* MgSc$_2$S$_4$ thiospinel, +3% axial strain along [001] at fixed cross-section: DFT (PBEsol) (remark: without LO-TO splitting) maximum zone-center phonon frequency (no LO-TO splitting) 346 cm^-1
* HfCo2Sn [Pm-3m]: r2SCAN meta-GGA (remark: doubtful) magnetic moment per atom 0.50 μ_B/atom; vs measured: HfCo2Sn (L2_1, Fm-3m): saturation moment per atom 0.388 μB
* coesite (SiO$_2$): r2SCAN meta-GGA calculated smallest direct gap 6.701 eV; vs measured: SiO2 (P42/mnm): optical gap 8.75 eV (single crystal, 290 K, optical absorption threshold)
* Al$_4$NPAs$_2$ [P-4m2]: DFT (PBEsol) extinction coefficient κ (λ = 193 nm) 2.654
* Ag2BeGeTe4 [Ama2, No. 40]: r2SCAN meta-GGA mean atomic volume 29.0 Å³/atom
* Li2ZnGeSe4 [Pmn21]: HSE06 hybrid DFT calculated bandgap energy 2.42 eV; vs measured: Li2ZnGeSe4 (Pc): band gap 2.5 eV (powder, diffuse reflectance)
* Hf$_2$SiGeO$_8$ [I-4m2]: DFT (PBEsol) calculated smallest direct gap 4.822 eV
* LuFeNS [P4/mmm]: LDA+U (remark: not the ground state) electronic DOS in a window of about ±0.2 eV centered on the Fermi energy 0.583 states/eV per atom, Fermi velocity averaged over the Fermi surface 2.195 10⁵ m/s, spin polarization near E$_F$ -97.22 %, max. atomic spin moment m$_s$ 3.550 Bohr magnetons